| crystal | space group | case | functional | remark | result | experimental value |
|---|---|---|---|---|---|---|
| GaZnYO$_4$ | R3m | under biaxial strain of -1.6% in the (10-10) plane | BLYP | - | theoretical energy gap 2.54 eV | - |
| GeSiN$_2$O | Cc | under biaxial strain of +1% in the (001) plane | MACE-MPA-0 (machine-learned potential) | - | strain energy per atom 1.948 meV atom⁻¹; mean biaxial stress (tension positive) 2.344 GPa | - |
| WMo3Te8 | Pmm2 | +1.5% shear strain between [010] and [001] | rev-vdW-DF2 | - | strain energy per atom 0.372 meV atom⁻¹; shear component of the stress tensor 0.309 GPa | - |
| MoW$_2$Si$_6$ | C222 | uniaxially strained by -1.5% along [001] | optB88-vdW | - | frequency of the lowest Γ-point optical mode (negative values denote imaginary frequencies) 146.2 cm⁻¹ | - |
| Mg2MnSe3 | C2/m | +2% biaxial strain in the (100) plane | PBEsol | doubtful | conduction-band effective mass 0.34 mₑ | - |
| hexagonal WN | P-6m2 | uniaxially strained by -0.8% along [1-100] | PBE | - | average transverse strain 0.200 % | - |
| CuSrSb | P6$_3$/mmc | - | PBEsol | - | theoretical density 6.001 g/cm^3; ⟨d$_{NN}$⟩ 2.846 Å; cell parameter a 4.465 Å; unit-cell edge length c 8.747 Å; average Sb-site bond length (3 nearest neighbors) 2.578 Å | a = 4.52, c = 8.81 Å (single crystal, single-crystal X-ray photographs) |
| Zr2NbRu3Si3 | Amm2 | - | PBEsol | - | theoretical energy gap 0.00 eV | - |
| TiFeBiPbO$_6$ | Imm2 | under biaxial strain of -1.5% in the (100) plane | r2SCAN | - | harmonic mean of the directional hole effective masses 0.521 mₑ; maximum spin magnetic moment on a single atom 4.020 μB; strain energy per atom 4.199 meV atom⁻¹; mean biaxial stress (tension positive) -3.038 GPa | - |
| PtPdSi2 | P21 | - | PBEsol | doubtful: it relaxed to a cell whose proportions differ from the given one's by over 8% | volume per atom 14.7 Å³ per atom | - |
| bronze-phase TiO$_2$ | - | uniaxially strained by -1% along [010] | GFN1-xTB (tight binding) | - | volume per atom 10.5 Å³ per atom | unstrained TiO2 (P42/mnm): volume = 10.41 Å³/atom (diffraction) |
| AgSb2Au | Cmmm | - | PBEsol | - | DOS within ~0.2 eV of E$_F$ 0.390 states/eV per atom; Fermi velocity averaged over the Fermi surface 12.14 10⁵ m/s | - |
| Sn$_3$S$_2$Te$_3$Se | - | ultrathin sheet | PBEsol | - | cell parameter a 6.715 Å; lattice parameter b 11.62 Å; ⟨d$_{NN}$⟩ 2.705 Å; thickness between the outermost atoms 3.598 Å | - |
| PbSrHf2O6 | Pmm2 | +1.5% shear strain between [010] and [100] | PBE | - | theoretical energy gap 3.33 eV | - |
| Ba2Mn2Sb3Bi | Immm | -3% biaxial strain in the (001) plane | PBE | - | longest Sb–neighbour distance in the first coordination sphere 3.103 Å; strain component in the direction normal to (001) 2.658 % | - |
| Mn$_2$CuS$_4$ | Fd-3m | at 1.5 gigapascals | r2SCAN | - | cell parameter a 9.839 Å; theoretical density 4.207 g/cm^3; ⟨d$_{NN}$⟩ 2.288 Å; average Mn-site bond length (6 nearest neighbors) 2.396 Å | - |
| Al$_2$CuNi | P4/mmm | - | LDA | doubtful: it includes the strain energy of another functional's geometry | E$_f$ -0.46 eV atom⁻¹ | - |
| TiSnPb$_2$O$_6$ | Amm2 | - | PBE | without LO-TO splitting | top zone-centre optical mode 674 cm⁻¹ | - |
| W$_3$Ta$_2$Ge$_5$Si$_5$ | Cm | - | PET-OMAD-S (machine-learned potential) | - | frequency of the lowest Γ-point optical mode (negative values denote imaginary frequencies) 78.38 cm⁻¹ | - |
| ordered YGaAl$_{0.5}$In$_{0.5}$N$_3$ | P1 | - | PBE | - | conduction-band effective mass 0.35 mₑ | - |
| Ge$_{11}$Sn | Cm | - | RPBE | doubtful: it includes the strain energy of another functional's geometry | E$_f$ 0.03 eV atom⁻¹ | - |
| AlAgCoAs | Pm | - | PBE | - | minimum first-shell distance around Ag 2.650 Å; longest Ag–neighbour distance in the first coordination sphere 3.073 Å | - |
| ordered GaP$_{0.5}$Sb$_{0.5}$ | R3m | under biaxial strain of -2.4% in the (11-20) plane | PET-MAD-S 1.6 (machine-learned potential) | - | volume per atom 23.6 Å³ per atom | - |
| ordered In$_{0.5}$Ga$_{0.5}$N | P3m1 | - | MACE-MPA-0 (machine-learned potential) | - | frequency of the lowest Γ-point optical mode (negative values denote imaginary frequencies) 101.5 cm⁻¹ | - |
| GaTe | - | ultrathin sheet, biaxial in-plane strain ε = -1% | PET-OMat-S (machine-learned potential) | - | strain energy per atom 1.328 meV atom⁻¹; avg. in-plane σ$_{2D}$ (tension > 0) -0.521 N/m | - |
| Ge3SSeTe | P3m1 | - | PBEsol | - | cell parameter a 3.957 Å; unit-cell edge length c 9.889 Å; theoretical density 5.654 g/cm^3; ⟨d$_{NN}$⟩ 2.689 Å | - |
| rutile GeO2 | P42/mnm | - | PBEsol | - | harmonic mean of the directional hole effective masses 1.267 mₑ | - |
| AuBi3 | P4/mmm | - | PBEsol | - | E$_f$ 0.16 eV atom⁻¹ | - |
| BiSbS$_2$ | P3m1 | ε$_{biax}$ = +3.6% in the (0001) plane, all other strains zero | PBE+D3(BJ) | - | strain energy per atom 23.65 meV atom⁻¹; mean biaxial stress (tension positive) 3.859 GPa | - |
| zinc-blende InP | F-43m | +0.8% uniaxial strain along [001] | GW (G0W0@PBE) | - | theoretical energy gap 1.14 eV | unstrained InP (sphalerite, F-43m): band gap = 1.35 eV (at Γ) |
| TiNbSi$_2$ | P-6m2 | - | SCAN | - | theoretical energy gap 0.00 eV | - |
| alpha-quartz SiO$_2$ | P3$_2$21 | under biaxial strain of -0.5% in the (0001) plane | non-SCC DFTB (tight binding) | - | strain energy per atom 0.156 meV atom⁻¹; mean biaxial stress (tension positive) -0.390 GPa | - |